- Mo₃WNbTa₃ (Cmm2), (001)-plane biaxial strain: +0.5%: DFT (PBE) volume 17.0 Å³/atom
- VHfO₄ (Pc): MACE-MPA-0 (machine-learned potential) bulk modulus 191 GPa
- In₂GaLaO₆ (R3): HSE06 hybrid DFT calculated band gap 3.32 eV
- NiFe₄ (Fmmm), (001)-plane biaxial strain: +1%: DFT (PBEsol) density of states within about 0.2 eV of the Fermi level 1.091 states/eV per atom, spin polarisation near the Fermi level 9.01 %, largest spin moment on one atom 2.372 μB, energy relative to the unstrained cell 2.159 meV/atom, mean in-plane stress, positive in tension 3.270 GPa
- Cd₂STe (P3m1), uniaxial strain ε = -1% along [112̄0]: HSE06 hybrid DFT (remark: doubtful: the step to a band edge, which was taken from another method's bands, may not hold here) calculated smallest direct gap 0.819 eV
- c-Si: HSE06 hybrid DFT calculated band gap 1.17 eV; vs experiment: band gap 1.12 eV (cubic, 298 K)
- NiPdFeMn (P4mm): revTPSS calculated band gap 0.00 eV
- cubic BaSnO3 (Pm-3m), started as Pmmm: rigid-ion Morse (force field) volume 14.0 Å³/atom; vs experiment: volume 13.87 Å³/atom (diffraction)